Simulation summary

Hg₂MgZnSe₄ (mercury magnesium zinc selenide) (I4̄, #82) by DFT-HSE06 => ΔHf -0.72 eV/atom
MgTe₂ (magnesium ditelluride) (Pnnm, #58), (010) facet, 14.1 Å film by HISS+SOC => calculated smallest direct gap 1.689 eV
L12 TaCo₃, Li_Co, 1 in 24 by DFT-r2SCAN => a-axis length 3.604 angstrom, average nearest-neighbor distance at the 12-coordinate dopant site 2.569 angstrom, change in average atomic volume 0.311 %
Zr-Rh-Zn compound ZrRh₃Zn₂ (P3̄m1, #164), neutral V_Zn (site 1 of 3), 36-atom cell, from the pure elements by DFT-HSE06 (remark: doubtful: it includes the strain energy of another functional's geometry) => E_form 2.94 eV
Mg-Ga compound Mg₇Ga₄ (P6̄m2, #187), Sn_Ga (11-fold site), 1 in 12 by DFT-HSE06 => DOS near EF (about ±0.4 eV) 0.263 states/eV per atom
V-Cr-Mn compound VCr₂Mn₃ (P4/mmm, #123), Mo_Cr, 1 in 8 by DFT-PBEsol => DOS near EF (about ±0.4 eV) 1.299 states/eV per atom
Zr-Mn-Rh compound Zr₄MnRh₃ (P4/mmm, #123) by DFT-r2SCAN => atomic volume 17.3 Å³/atom
Cu2CdGeS3Se (Cm) by DFT-HSE06 => calculated Eg 1.46 eV
Pd-Ni-Cu compound PdNi₄Cu₄ (I4/mmm, #139), (001) facet, 3.5 Å film by DFT-r2SCAN => total magnetic moment per atom 0.33 Bohr magnetons per atom
Hf₂CoN₂ (hafnium cobalt nitride) (I4/mmm, #139), (001) facet, 17.4 Å film by DFT-PBEsol => DOS near EF (about ±0.2 eV) 0.388 states/eV per atom
K₂LiGaAs₂ (potassium lithium gallium arsenide) (Cmce, #64) by DFT-r2SCAN => a-axis length 12.46 angstrom, lattice parameter b 15.31 angstrom, c-axis length 6.230 angstrom [expt.: a = 12.445, b = 15.243, c = 6.232 Å (diffraction, on the paper's own axes)]
Ru-Co-Ni compound Ru₂Co₃Ni₂ (Cm, #8) by MACE-MPA-0 (machine-learned potential) => ΔHf 0.13 eV/atom